First-principles data

In the lab, PbTiO3 (P4mm) shows a volume of 12.66 Å³/atom (90 K, diffraction).
Q: What does PBE+U give for cubic PbTiO3 (#221) (input space group Pmmm, No. 47)?
A: The volume is 12.6 Å³/atom.

In the lab, Sr2InTaO6 (I4/m) shows a volume of 13.68 Å³/atom (diffraction).
Task: estimate the MACE-MPA-0 (machine-learned potential) result for Sr2InTaO6 (#87).
Answer: volume 13.9 Å³/atom